According to RPBE, LiLaW2S8 (I-4) (remark: doubtful: it includes the strain energy of another functional's geometry) has a formation energy of -0.80 eV per atom.

At the PBEsol level, MoWCo4 (F-43m) shows a density of states within about 0.2 eV of the Fermi level of 1.684 states/eV per atom, a spin polarisation near the Fermi level of -12.13 % and a largest spin moment on one atom of 0.358 μB.

According to r²SCAN+D3(BJ), Mo2SSe2Te (Cm) has a volume of 20.9 Å³ per atom.

According to MACE-MPA-0 (machine-learned potential), HfZrGe2O8 (C2/m) has a bulk modulus of 195 GPa.

According to LDA, Bi1 Sb1 Se3 (R3m, no. 160) has an elastic constant C44 of 35.80 GPa and a Poisson's ratio (Hill average) of 0.242.

At the PBEsol level, Cd1 Hg4 S5 (R3m, no. 160) (-1.6% equibiaxial strain in (0001)) shows a volume of 24.8 Å³ per atom.

According to PBE, Cr2 Cu1 S4 (P2/m, no. 10) has a volume of 16.7 Å³ per atom. In experiments on Cr2 Cu1 S4 (Fd-3m), the volume is 16.86 Å³/atom (diffraction).

According to PBE, a sheet of Ge1 Hf1 Si1 Te8 Ti1 (remark: doubtful) has an electron affinity of 4.10 eV.